First-principles data

LaF3 (Pmmn) was studied in DD-RSH-CAM with spin-orbit coupling, where its computed band gap equals 11.72 eV. Measurements on LaF3 (P-3c1) find a band gap of 9.7 eV.

Within r2SCAN+rVV10, the tin niobium fluoride SnNbF$_6$ (P2$_1$/c, #14) is found to have a computed band gap of 0.98 eV.

C2NF3 (R3m) was studied in HSE06+D3, where its computed band gap equals 9.13 eV.

NiAl$_2$(P$_2$S$_6$)S$_2$ (C2/m, #12) was studied in r2SCAN+rVV10, where its computed band gap equals 1.08 eV.

CaCu5-type YCu$_5$ (P6/mmm, #191) was studied in r2SCAN, where its computed band gap equals 0.00 eV.

Within r2SCAN, InF3 (R-3c) is found to have a computed band gap of 5.13 eV. In the lab, it shows a band gap of 8.2 eV.

the yttrium cobalt silicide Y$_4$CoSi$_2$ (P$\bar{6}$, #174) was studied in r2SCAN, where its computed band gap equals 0.00 eV.

Within r2SCAN, the nickel palladium antimonide Ni$_3$Pd$_6$Sb (C2/m, #12) is found to have a computed band gap of 0.00 eV.

Within G0W0 with spin-orbit coupling, the zirconium tin sulfide ZrSnS$_3$ (Pnma, #62) is found to have a computed band gap of 1.99 eV. As measured, it has a band gap of 1.21 eV (powder, optical measurement).

Within HSE06, double perovskite Ba$_2$CaTeO$_6$ is found to have a computed band gap of 5.32 eV.

Within r2SCAN, V2NiIn5 (P4/mbm) is found to have a computed band gap of 0.00 eV.

Within PBEsol, MnFeB (P63mc) is found to have a computed band gap of 0.00 eV.